Calculated properties

crystal & symmetry & theory & remark & result & experiment \\
\hline
FeTiTe & F-43m & r2SCAN & - & total magnetic moment per atom 0.00 μ_B/atom & - \\
Nb1 S2 Sn1 & P6₃/mmc & PBE & - & total magnetic moment per atom 0.00 μ_B/atom & - \\
Al1 Ga1 O6 Sc2 & P6̄m2 & r²SCAN+rVV10 & - & E_form -3.32 eV atom⁻¹ & - \\
Al1 B1 Mg2 O5 & P2/m & r2SCAN & - & E_form -2.95 eV atom⁻¹ & - \\
C₁₁H₉O₁₀ & R3̄ & r2SCAN & - & electronic dielectric permittivity εel (r2SCAN meta-GGA) 1.96 & - \\
ZrAu2 & I4/mmm & r2SCAN & - & atomic volume 18.8 Å^3/atom & - \\
Rb3Ba5Au10Sn2 & R-3m & PBE & - & E_form -0.61 eV atom⁻¹ & - \\
Mn1 O5 V1 & Cm & r²SCAN+U & the magnetic order is undecided & total magnetic moment per atom 0.29 μ_B/atom & - \\
SnSe–40% SnS solid solution with 10^20.3 cm⁻³ Na doping, grown at 400 °C (anion share 0.9) & - & VASP (PBEsol with hybrid band edges) & - & log10 p (cm^-3) 20.30; acceptor energy level 0.00154 eV; log₁₀(solubility/cm⁻³) 19.83; chemical-potential supersaturation 0.173 eV & - \\
Cu1 K1 Te1 & P4/nmm & r²SCAN+rVV10 & - & atomic volume 26.5 Å^3/atom & Cu1 K1 Te1 (P63/mmc): volume = 28.57 Å³/atom (diffraction) \\
P3 Pr4 Pt1 & Pm3̄m & r2SCAN & - & density 6.65 g/cm^3; decomposition energy (negative if stable) 111 meV atom⁻¹; density of states at the Fermi energy 0.69 per eV per atom & - \\
−1% strained Rh(111) at 100 Pa and 60 °C & - & our DFT code (PBE) & counted from water less hydrogen & energy of O* 0.69 eV & - \\
Sc6WO12 & R-3 & HSE06 & - & calculated band gap Eg 4.68 eV & - \\
Bi2 Ca3 O12 Pb2 & P1 & HSE06 & - & calculated direct gap Eg^dir 1.61 eV & - \\
Al2 Li1 Pt1 & Fm3̄m & r2SCAN & - & atomic volume 13.8 Å^3/atom & volume = 13.44 Å³/atom (diffraction) \\
Be2 O3 Zn1 & Cmc2₁ & r2SCAN & - & density 4.40 g/cm^3; decomposition energy (negative if stable) 61 meV atom⁻¹; E_coh 5.40 eV atom⁻¹ & - \\